In the lab, SiC (R3m) shows a volume of 10.36 Å³/atom (diffraction). According to r²SCAN, 4H-SiC has a mean atomic volume of 10.3 Å³ per atom.
At the PET-OMat-S (machine-learned potential) level, ordered PbGe0.25Sn0.75 (P2, no. 3) (-1% [001] uniaxial strain) shows a mean atomic volume of 38.2 Å³ per atom.